Computed values

Formula & Space group & Case & Theory & Theoretical smallest direct gap [eV] & observed \\
\hline
defect chalcopyrite CdAl$_{2}$Te$_{4}$ & - & - & HSE06 & 2.682 & - \\
Al1 Ge2 O6 Ta1 & Fm$\bar{3}$m & under an applied pressure of 8 GPa & HSE06@PBE & 3.142 & - \\
Ta2O5 & Cmmm & - & r²SCAN & 3.278 & Ta2O5 (Amm2): band gap 4.0 eV (powder, diffuse reflectance) \\
Cd1 S2 Te2 Zn3 & P$\bar{4}$m2 & +1.6% biaxial strain parallel to (001) & GGA-PBE & 0.811 & - \\